When RbPt (space group Cmcm, No. 63) is calculated with r2SCAN+rVV10, the average volume per atom is 32.9 Å³ per atom.
We ran r2SCAN meta-GGA on K7Nb6SbO21 (space group R-3m, No. 166) (nonmagnetic calculation) and found that its average volume per atom is 12.7 Å³ per atom.
Experimentally, Ba2YCu3O6 (P4/mmm) has a volume of 14.75 Å³/atom (diffraction). We ran r2SCAN+rVV10 on tetragonal Ba2YCu3O6 (space group P4/mmm, No. 123) and found that its average volume per atom is 14.5 Å³ per atom.
When AsOI (space group P21, No. 4) is calculated with r2SCAN+D4, the average volume per atom is 26.9 Å³ per atom.